{"formula": "RhCuGaAl", "sg": "Cmme", "xc": "DFT (PBEsol)", "square-wire resistivity ρ (w = 8 nm, T = 300 K) [μΩ-cm]": 52.6}
{"formula": "Ho₂Zr₂O₇ pyrochlore", "xc": "r2SCAN meta-GGA", "shear modulus of elasticity [GPa]": 99, "Young's modulus E [GPa]": 251}
{"formula": "NiCr₂Se₂S₂", "sg": "C2/m", "xc": "r2SCAN meta-GGA", "largest principal effective mass of holes [m_e]": 1.35, "energy separation between the highest and second-highest valence bands at the VBM k-point [eV]": 0.11, "minimum energy separation to the next conduction band for states near the CBM [eV]": 0.11, "minimum VB1–VB2 splitting over states near the VBM [eV]": 0.05}
{"formula": "RbTlTeO₃", "sg": "P2₁/c", "xc": "r²SCAN+rVV10", "crystal density [g cm⁻³]": 6.22, "E_coh [eV/atom]": 3.69}
{"formula": "LuSeF", "sg": "P4/nmm", "xc": "r2SCAN meta-GGA", "formation energy per atom [eV/atom]": -3.04}
{"formula": "Y₂InGe₂", "sg": "P4/mbm", "xc": "r2SCAN meta-GGA", "width of the photon-energy range with indefinite permittivity [eV]": 0.00, "lightness L*": 77, "minimum plasma energy over polarizations [eV]": 3.44}
{"formula": "CsAsO₃", "sg": "Cmc2₁", "xc": "r2SCAN meta-GGA", "theoretical energy gap [eV]": 4.14}
{"formula": "AlVO4", "sg": "Pc", "xc": "HSE06 hybrid DFT", "theoretical energy gap [eV]": 1.84}
{"formula": "Li₂BeSi", "sg": "P6₃/mmc", "xc": "DFT (PBEsol)", "resistivity ρ at 300 K [μΩ-cm]": 19.3}
{"formula": "BaSrPd", "sg": "P2₁3", "case": "temperature: 300", "xc": "PET-OMAD, anharmonic (SCPH), at 300 K, on a structure that the potential relaxed and DFT didn't", "equilibrium volume at 300 K (SCPH, MLIP) [Å³ per atom]": 36.92}
{"formula": "Nb₂SbO₇F", "sg": "Cmmm", "xc": "HSE06 hybrid DFT", "theoretical lowest direct bandgap [eV]": 3.85}
{"formula": "L-SbOF", "sg": "Pnma", "xc": "r²SCAN+D3", "total magnetic moment per atom [μ_B/atom]": 0.00}
{"formula": "Ni₆Si₂B", "sg": "P-62m", "xc": "DFT (PBE)", "formation energy per atom [eV/atom]": -0.48}
{"formula": "BaNiTe2", "sg": "P4/nmm", "xc": "r²SCAN+rVV10", "total magnetic moment per atom [μ_B/atom]": 0.07}
{"formula": "KVO3", "sg": "Amm2", "xc": "HSE06 hybrid DFT", "theoretical energy gap [eV]": 3.98, "experimental value": "KVO3 (Pbcm): band gap 3.1 eV (powder, 295 K, diffuse reflectance)"}
{"formula": "TiNbNi2P16", "sg": "P312", "xc": "r2SCAN meta-GGA", "highest magnetic moment on any atom [μB]": 0.54, "μ_0M [T]": 0.00, "abs(P(E_F)) [%]": 0.0, "energy of the lowest non-ferromagnetic order relative to the ferromagnetic state [meV per magnetic atom]": -10.5}
{"formula": "bcc Nb", "xc": "isotropic Eliashberg theory in r²SCAN", "superconducting T_c within the isotropic approximation to Eliashberg theory [K]": 16.5, "experimental value": "superconducting temperature 9.22 K (bcc)"}
{"formula": "Li₂CdSiS₄", "sg": "Pmn2₁", "xc": "r²SCAN+rVV10", "crystal density [g cm⁻³]": 2.88, "signed distance to the hull of all other phases (positive above) [meV/atom]": -30, "E_coh [eV/atom]": 3.85, "experimental value": "density 2.88 g/cm³ (orthorhombic, X-ray density)"}
{"formula": "La₄PdTl₁₂", "sg": "Im-3m", "xc": "r²SCAN, quasi-harmonic to first order", "r2SCAN-calculated average linear thermal expansivity at T = 300 K [ppm/°C]": 20.2, "average Grüneisen parameter at 300 K (r2SCAN)": 2.17, "isochoric temperature derivative of pressure at 300 K from r2SCAN [MPa/K]": 3.23}
{"formula": "LiBiCl₄", "sg": "P-1", "xc": "r²SCAN+rVV10", "remark": "without LO-TO splitting", "highest-frequency Γ mode without LO–TO splitting [cm⁻¹]": 286}
{"formula": "C16 Zr2Ni", "sg": "I4/mcm", "xc": "r²SCAN, from the optical spectrum", "Drude plasma energy ħω_p [eV]": 3.05}
{"formula": "La₂ScMg", "sg": "Fm-3m", "xc": "DFT (PBEsol)", "formation energy per atom [eV/atom]": 0.02}
{"formula": "CrAsTe", "sg": "Pmn2₁", "xc": "r²SCAN+rVV10", "total magnetic moment per atom [μ_B/atom]": 1.00}
{"formula": "Na5CuO2Te", "sg": "P4/mmm", "xc": "PBEsol, of the electrons alone", "n": 1.991, "birefringence magnitude": 0.008}